According to DFT-PBE, In4Sb3As (space group P-43m) has a density of 5.378 g/cm3, a ⟨dNN⟩ of 2.778 Å, a length of lattice vector a of 6.524 Å and an average As-site bond length (4 nearest neighbors) of 2.731 Å.
According to HSE06@PBE, Ge2NPO (space group Cc) (+1.2% biaxial strain in the (001) plane) has a calculated energy gap of 3.24 eV.
At the PET-OMAD-S (machine-learned potential) level, Ta3WSi4C8 (space group I-4m2) shows an E_form of 0.21 eV per atom.
At the DFT-PBE level, CuO (cupric oxide) (space group P42/mmc) ((001) in-plane biaxial strain of -2.4%) shows a DOS near EF (about ±0.2 eV) of 0.565 states/eV per atom and a mean magnitude of the group velocity on the Fermi surface of 2.979 10⁵ m/s.
At the rVV10 level, C (carbon) (space group Fmmm) shows a length of lattice vector a of 2.471 Å, a b-axis lattice constant of 4.277 Å, a lattice parameter c of 6.815 Å, a density of 2.216 g/cm3, a ⟨dNN⟩ of 1.425 Å and a distance from carbon to the closest atom in its first coordination shell of 1.425 Å. In the lab, C (Fmmm) shows a = 2.456, b = 4.254, c = 6.696 Å (diffraction, on the paper's own axes). In the lab, C (hexagonal, P63/mmc) shows a density of 2.26 g/cm³ (293 K).
According to DFT-PBEsol, CaSrHf2O6 (space group P4/mmm) (at p = 10 GPa) has a length of lattice vector a of 4.008 Å, a lattice parameter c of 8.014 Å, a density of 7.492 g/cm3, a ⟨dNN⟩ of 2.164 Å, a distance from hafnium to the closest atom in its first coordination shell of 1.988 Å and a distance from Hf to its farthest first-shell neighbor of 2.019 Å.
According to DFT-PBEsol, TiCrAlC (space group P3m1) (P3m1 order with 33% unlike pairs) has a calculated energy gap of 0.00 eV.
According to AM05, zinc-blende SiGe has a V/N of 21.6 Å³ per atom.
At the DFT-PBE level, Zr2V3Pb4 (space group P63/mcm) shows a largest on-site spin moment of 2.110 Bohr magnetons.
According to PBE+D3(BJ), InGaO2 (space group R3m) has a V/N of 15.2 Å³ per atom.
According to DFT-PBEsol, PtPdNi2Si4 (space group Pm) has a distance from nickel to the closest atom in its first coordination shell of 2.336 Å and a distance from Ni to its farthest first-shell neighbor of 2.798 Å.
According to DFT (r2SCAN), Ta3V3GaGe (space group R3) has a DOS near EF (about ±0.2 eV) of 1.394 states/eV per atom.
At the PET-MAD-S 1.6 (machine-learned potential) level, Sc2In3AlN6 (space group Pmm2) shows a minimum optical phonon frequency ω_min at the Γ point (imaginary modes negative) of -200.0 cm⁻¹.
According to DFT-PBEsol, Pb2TiNbO6 (space group Pmm2) has an E_form of -2.25 eV per atom.
At the DFT (r2SCAN) level, EuCo2As2 (space group I4/mmm) shows a magnetization M of 1.76 Bohr magnetons per atom. As measured, it has a saturation moment per atom of 1.408 μB (body-centered tetragonal ThCr2Si2 type, 2 K, high-field magnetization).
At the DFT (r2SCAN) level, LaAu (space group Cmcm) (+1% biaxial strain in the (001) plane) shows a DOS near EF (about ±0.2 eV) of 0.701 states/eV per atom, a mean magnitude of the group velocity on the Fermi surface of 4.696 10⁵ m/s, an E_strain of 1.298 meV atom⁻¹ and a mean in-plane normal stress in the tension-positive convention of 0.709 GPa.
At the rVV10 level, WCr3O12 (space group Pm) ((001) in-plane biaxial strain of -1.5%) shows a V/N of 12.1 Å³ per atom.
At the PBE+U level, LiCrO2 (lithium chromium oxide) (space group C2/m) shows a V/N of 9.1 Å³ per atom. Experiment gives LiCrO2 (R-3m) a volume of 8.76 Å³/atom (diffraction).
According to DFT (r2SCAN), Pt2Pd2GeSi3 (space group Pm) has a length of lattice vector a of 5.626 Å, a b-axis lattice constant of 3.583 Å, a lattice parameter c of 6.066 Å, a density of 10.32 g/cm3, a ⟨dNN⟩ of 2.435 Å and an angle between the a and c axes of the conventional cell of 90.31 degrees.
At the DFT-PBEsol level, Li2NiCo3O8 (space group R3m) (at 6 GPa) shows a magnetization M of 0.07 Bohr magnetons per atom.
According to optB88-vdW, hcp gold ((11-20) in-plane biaxial strain of +1%) has a V/N of 18.5 Å³ per atom. When unstrained Au (P63/mmc) is measured, the volume is 17.77 Å³/atom (diffraction).
According to DFT (LDA), B2 ZrRu (space group Pm-3m) (+1.2% biaxial strain in the (001) plane) has a DOS near EF (about ±0.2 eV) of 0.325 states/eV per atom, a mean magnitude of the group velocity on the Fermi surface of 6.799 10⁵ m/s, an E_strain of 5.724 meV atom⁻¹ and a mean in-plane normal stress in the tension-positive convention of 4.730 GPa.
At the DFT (LDA) level, Cu2SSe (space group P4mm) (on the lattice of Fe2SSe) shows a DOS near EF (about ±0.2 eV) of 0.638 states/eV per atom and a mean magnitude of the group velocity on the Fermi surface of 4.589 10⁵ m/s.
At the DFT-PBEsol level, Pb4Se3Te (space group C2/m) (+0.75% biaxial strain in the (100) plane) (remark: doubtful: the gap is so narrow that the bands may be inverted) shows a hole effective mass mh* harmonically averaged over directions of 0.105 m0.